{"formula": "Cr2AlC", "sg": "R-3m", "case": "(11-20) surface, 4.2 Å film", "xc": "DFT (r2SCAN)", "E_vac − EF [eV]": 4.25}
{"formula": "VO2 (100)", "sg": "I4/m", "case": "d_slab = 5.0 Å", "xc": "hybrid DFT (HSE06)", "net magnetic moment μ [μB per atom]": 0.33}
{"formula": "Ti4Mn3Ir", "sg": "Pmmm", "xc": "SevenNet-0 (machine-learned potential)", "formation energy [eV/atom]": -0.52}
{"formula": "Ta5Mo3", "sg": "C2/m", "case": "(010) surface, 6.4 Å film", "xc": "DFT (r2SCAN)", "surface energy [J/m²]": 3.40}
{"formula": "SnSe", "case": "Sb substituting for Sn in a sheet, 1 in 18", "xc": "DFT (PBEsol)", "remark": "doubtful", "net spin magnetic moment per cell [μ_B]": 1, "highest spin moment of any atom [μ_B]": 0.149}
{"formula": "InGa2Te3", "case": "V_Te^{0} (site 2 of 6) in a sheet, supercell of 36 atoms", "xc": "hybrid DFT (HSE06)", "theoretical widest DOS gap near the Fermi level EF [eV]": 1.881, "theoretical energy gap between occupied and unoccupied states [eV]": 1.881}
{"formula": "Sc8C3Se4O", "sg": "R-3m", "case": "Br_Se (site 1 of 2), 1 of 8 replaced", "xc": "DFT (r2SCAN)", "density of states within about 0.4 eV of the Fermi energy [states/eV per atom]": 0.319}
{"formula": "Ni2Sn", "sg": "P63/mmc", "case": "(10-10) surface, 11.0 Å film", "xc": "HISS", "theoretical energy band gap [eV]": 0.00}
{"formula": "WAl", "case": "(001)-cut slab, film thickness ~12 Å, {100}-oriented with respect to the parent cubic axes, Cu in place of the outermost Al", "xc": "mTASK", "E_vac − EF [eV]": 4.33}
{"formula": "HfZrCS", "sg": "P-3m1", "case": "V_Hf^{0}, supercell of 32 atoms", "xc": "MS-B86bl", "density of states within about 0.4 eV of the Fermi energy [states/eV per atom]": 0.251}
{"formula": "Fe5C2 (001)", "sg": "C2/c", "case": "d_slab = 4.9 Å", "xc": "hybrid DFT (HSE06)", "remark": "doubtful: it includes the strain energy of another functional's geometry", "surface energy [J/m²]": 1.87}
{"formula": "LaScGa6", "sg": "P4/mmm", "case": "neutral N interstitial, 32-atom cell", "xc": "optB86b-vdW", "density of states within about 0.4 eV of the Fermi energy [states/eV per atom]": 0.454}
{"formula": "Pt2Pd2Sn", "case": "(100) film, about 9 Å thick ({100} on the underlying tetragonal axes), with Co for the outermost Pd", "xc": "vdW-DF-C09", "density of states within about 0.2 eV of the Fermi energy [states/eV per atom]": 1.069, "near-EF spin polarization [%]": -54.91, "highest spin moment of any atom [μ_B]": 1.941}
{"formula": "Ca2CdAs2", "sg": "Cmc21", "case": "V_Ca^{0} (5-fold site), supercell of 30 atoms", "experiment": "undoped Ca2CdAs2 (Cmc21): band gap = 1.0 eV (UV/vis absorption)", "xc": "mBEEF", "theoretical widest DOS gap near the Fermi level EF [eV]": 1.387, "theoretical energy gap between occupied and unoccupied states [eV]": 0.000}
{"formula": "V8Mo", "sg": "I4/mmm", "xc": "DFT (PBEsol)", "lowest q = 0 optical phonon frequency ν_opt (minus sign if imaginary) [1/cm]": 147.5}
{"formula": "YNbN2O", "sg": "Ima2", "xc": "MACE-MPA-0+D3(BJ) (machine-learned potential)", "formation energy [eV/atom]": -1.86}
{"formula": "WMoIrAg", "sg": "Pmm2", "case": "(010) surface, 6.7 Å film", "xc": "DFT (r2SCAN)", "density of states within about 0.2 eV of the Fermi energy [states/eV per atom]": 0.705}
{"formula": "FeZrF6", "sg": "Fm-3m", "case": "O_F, x_O = 16.7%", "xc": "hybrid DFT (HSE06)", "net spin magnetic moment per cell [μ_B]": 5, "highest spin moment of any atom [μ_B]": 4.129}
{"formula": "Zr3In2Al", "sg": "P4/mmm", "case": "H_i^{0}, supercell of 24 atoms", "xc": "DFT (PBEsol)", "density of states within about 0.4 eV of the Fermi energy [states/eV per atom]": 0.650}
{"formula": "1T-SiTe2", "case": "Sb_Te, 1 of 36 replaced", "xc": "mBEEF", "remark": "doubtful: it includes the strain energy of another functional's geometry", "energy of substitution [eV]": 0.90}
{"formula": "Ag2CuSnSe4 (100)", "sg": "I-42m", "case": "d_slab = 11.4 Å", "xc": "hybrid DFT (HSE06)", "theoretical energy band gap [eV]": 0.00}
{"formula": "Sr4SbBr5", "sg": "C2/m", "case": "(010) surface, 9.2 Å film", "xc": "BEEF-vdW", "ionization energy [eV]": 4.03}
{"formula": "MgAuP", "sg": "P3m1", "xc": "PBEsol+D3(BJ)", "density of states within about 0.4 eV of the Fermi energy [states/eV per atom]": 0.208}
{"formula": "AuZnGe (110)", "sg": "F-43m", "case": "d_slab = 8.6 Å", "xc": "optPBE-vdW", "remark": "doubtful: it includes the strain energy of another functional's geometry", "surface energy [J/m²]": 0.81}